Calculated properties

Within GGA-PBEsol, In6AlAs6Sb (R3m) (remark: without LO-TO splitting) is found to have a maximum zone-center phonon frequency (no LO-TO splitting) of 304 cm^-1.
Pb2CGe (P-4m2) was studied in r²SCAN (remark: without LO-TO splitting), where its maximum zone-center phonon frequency (no LO-TO splitting) equals 438 cm^-1.
Within r²SCAN, Ba2FeTaO6 (Fm-3m) (remark: not the ground state; without LO-TO splitting) is found to have a maximum zone-center phonon frequency (no LO-TO splitting) of 788 cm^-1.
Within r²SCAN, RhCuGa2 (I-4m2) (on the lattice of CoCuGa2) (remark: without LO-TO splitting) is found to have a maximum zone-center phonon frequency (no LO-TO splitting) of 264 cm^-1.
Na2LaBiS4 (P2/m) was studied in GGA-PBEsol (remark: without LO-TO splitting), where its maximum zone-center phonon frequency (no LO-TO splitting) equals 259 cm^-1.
Within r²SCAN, CaCuF6 (R-3) (-1.6% biaxial strain in the (0001) plane) (remark: without LO-TO splitting) is found to have a maximum zone-center phonon frequency (no LO-TO splitting) of 575 cm^-1.
Within r²SCAN, Ga3Al2P2Sb3 (R3m) (+4.5% shear strain between [11-20] and [1-100]) (remark: without LO-TO splitting) is found to have a maximum zone-center phonon frequency (no LO-TO splitting) of 424 cm^-1.
BaTi2Ir2 (I4/mmm) was studied in HSE (remark: without LO-TO splitting), where its maximum zone-center phonon frequency (no LO-TO splitting) equals 302 cm^-1.
Mg2Hf2AsP3 (Pm) (under 3 GPa pressure) was studied in r²SCAN (remark: without LO-TO splitting), where its maximum zone-center phonon frequency (no LO-TO splitting) equals 345 cm^-1.
L12 TiCo3 (Pm-3m) ((110) plane strained biaxially by +2.4%, remaining dimensions unchanged) was studied in r²SCAN (remark: doubtful; without LO-TO splitting), where its maximum zone-center phonon frequency (no LO-TO splitting) equals 279 cm^-1.
Within GGA-PBEsol, Zn4SeS2Te (I-4) (ε_biax = +2% in the (100) plane) (remark: without LO-TO splitting) is found to have a maximum zone-center phonon frequency (no LO-TO splitting) of 298 cm^-1.
Sr2TiO3F2 (P4/nmm) was studied in r²SCAN (remark: without LO-TO splitting), where its maximum zone-center phonon frequency (no LO-TO splitting) equals 894 cm^-1.
In3PAs2 (Imm2) was studied in GGA-PBEsol (remark: without LO-TO splitting), where its maximum zone-center phonon frequency (no LO-TO splitting) equals 306 cm^-1.
BeNa2I3Br (Cm) was studied in SevenNet-l3i5 (machine-learned potential) (remark: without LO-TO splitting), where its maximum zone-center phonon frequency (no LO-TO splitting) equals 470 cm^-1.
Rb2NaP (P63/mmc) (ε_biax = -0.75% in the (0001) plane) was studied in GGA-PBEsol (remark: without LO-TO splitting), where its maximum zone-center phonon frequency (no LO-TO splitting) equals 178 cm^-1.
Ca2AlNbO6 (I4/m) (in the unit cell of Sr2AlNbO6) was studied in Hartree-Fock (remark: without LO-TO splitting), where its maximum zone-center phonon frequency (no LO-TO splitting) equals 884 cm^-1.
LaFe2C2 (I4/mmm) (ε_biax = +3% in the (001) plane) was studied in MACE-MPA-0 (machine-learned potential) (remark: without LO-TO splitting), where its maximum zone-center phonon frequency (no LO-TO splitting) equals 560 cm^-1.
YRhTe (F-43m) was studied in r²SCAN (remark: without LO-TO splitting), where its maximum zone-center phonon frequency (no LO-TO splitting) equals 184 cm^-1.
Within r²SCAN, zinc blende aluminum nitride (+0.75% [111] uniaxial strain) (remark: without LO-TO splitting) is found to have a maximum zone-center phonon frequency (no LO-TO splitting) of 665 cm^-1. When AlN (F-43m) is measured, the highest zone-centre phonon is 646 cm⁻¹ (film, infrared spectroscopic ellipsometry).
rock salt titanium carbide (-1% [111] uniaxial strain) was studied in PET-MAD-S 1.6 (machine-learned potential) (remark: without LO-TO splitting), where its maximum zone-center phonon frequency (no LO-TO splitting) equals 478 cm^-1.
Within r²SCAN, MgZrN2 (R-3m) (under 15 GPa pressure) (remark: without LO-TO splitting) is found to have a maximum zone-center phonon frequency (no LO-TO splitting) of 689 cm^-1.
Within HSE, Li2MgCdBiSb (Pmm2) (applied [001]–[100] shear of +1.8%) (remark: without LO-TO splitting) is found to have a maximum zone-center phonon frequency (no LO-TO splitting) of 312 cm^-1.
InGaB2P4 (Amm2) was studied in GGA-PBEsol (remark: without LO-TO splitting), where its maximum zone-center phonon frequency (no LO-TO splitting) equals 659 cm^-1.
K2AuCuSe2 (C2/m) was studied in GGA-PBEsol (remark: without LO-TO splitting), where its maximum zone-center phonon frequency (no LO-TO splitting) equals 318 cm^-1.